DFT results

SiSn in Pmma, -0.75% biaxial strain in the (001) plane / DFT-PBE (remark: doubtful) / electronic density of states near the Fermi level (within about 0.2 eV): 0.075 states/eV per atom
caesium nickel chloride (CsNiCl3) in P63/mmc / DFT (r2SCAN) / mean atomic volume: 26.7 Å^3/atom; vs experiment: volume 25.93 Å³/atom (100 K, diffraction)
Sn5MgO6 in P4mm, +0.8% (001) biaxial strain / r2SCAN+D3(BJ) / lattice parameter a: 3.850 Å / cell parameter along the c axis: 14.12 Å / D_calc: 5.662 g cm⁻³ / mean nearest-neighbour distance: 2.163 Å / minimum first-shell distance around O: 1.971 Å / distance from oxygen to the furthest atom in its first coordination sphere: 2.254 Å
W2V2S3Se5 in Pm, at the lattice parameters of W2Mo2S3Se5 / DFT-PBE (remark: doubtful) / electronic density of states near the Fermi level (within about 0.4 eV): 0.492 states/eV per atom
potassium metatantalate (KTaO3) in Pm-3m, under biaxial strain of +2.4% in the (111) plane, other dimensions fixed / revPBE / calculated band gap E_g: 2.09 eV; vs experiment: KTaO3 (Pm-3m): band gap 3.5 eV (n-type)
MgAg3 in P63/mmc / PET-OMat-S (machine-learned potential) (remark: without LO-TO splitting) / top zone-centre optical mode: 203 cm⁻¹
Ca3Al in Fm-3m / revTPSS / mean atomic volume: 30.9 Å^3/atom
LaY in P3m1 / DFT (r2SCAN) / mean atomic volume: 35.2 Å^3/atom
MoReS4 in R3m, at 3 GPa / optB88-vdW / electronic density of states near the Fermi level (within about 0.2 eV): 0.700 states/eV per atom
SnSb2S2Te2, two-dimensional crystal / DFT-PBE / lattice parameter a: 4.169 Å / mean nearest-neighbour distance: 2.894 Å / thickness t measured between outermost atomic centres: 10.40 Å / minimum first-shell distance around Sn: 2.938 Å / distance from tin to the furthest atom in its first coordination sphere: 3.288 Å
TiVO4 in Cmmm, +3% biaxial strain in the (001) plane, other dimensions held / MACE-MPA-0 (machine-learned potential) / E(ε) − E(0): 19.75 meV atom⁻¹ / average of the two in-plane principal stresses (tension taken as positive): 9.254 GPa
HfSiC2 in R3m / DFT (LDA) / formation energy per atom: -0.02 eV atom⁻¹